DFT results

## Zr2Zn3Al3 in Pmmm, -0.75% biaxial strain in the (100) plane
GAM results
mean atomic volume: 17 Å³ per atom

## La8P3NS3 in R-3m, -2% (10-10) biaxial strain
PET-OMat-S (machine-learned potential) results
mean atomic volume: 27 Å³ per atom

## sodium antimony hexafluoride (NaSbF6) in Fm-3m
WC results
mean atomic volume: 19 Å³ per atom
observed: volume = 17.13 Å³/atom (diffraction)

## PtFe2 in P-3m1
r2SCAN-L results
mean atomic volume: 13 Å³ per atom

## InAt in Fm-3m
LAK results
mean atomic volume: 49 Å³ per atom

## CuMo2Al3 in P4/mmm, -1% (001) biaxial strain
r2SCAN+D3(BJ)-ATM results
mean atomic volume: 14 Å³ per atom

## AlAgMg2Te4 in I-42m
MACE-MPA-0 (machine-learned potential) results
mean atomic volume: 33 Å³ per atom

## AuGe4GaSb4 in P2, at a pressure of 3 GPa
optPBE-vdW results
mean atomic volume: 23 Å³ per atom